Computed values

rev-vdW-DF2 run on MgZnAsCl (P3m1) (remark: doubtful: the cell's symmetry or starting geometry may have kept it from a lower structure) finished: cell volume per atom = 26.5 Å3/atom
PET-OMat-S+D3(BJ) (machine-learned potential) run on Ga8Se7S (Cm) finished: cell volume per atom = 24.1 Å3/atom
PET-OMat-S (machine-learned potential) run on Si7C (P-43m) finished: cell volume per atom = 17.5 Å3/atom
EAM (force field) run on Nb (Im-3m), at 3 GPa finished: cell volume per atom = 17.8 Å3/atom; vs experimental value: Nb (Im-3m) at ambient pressure: volume 18.56 Å³/atom (diffraction)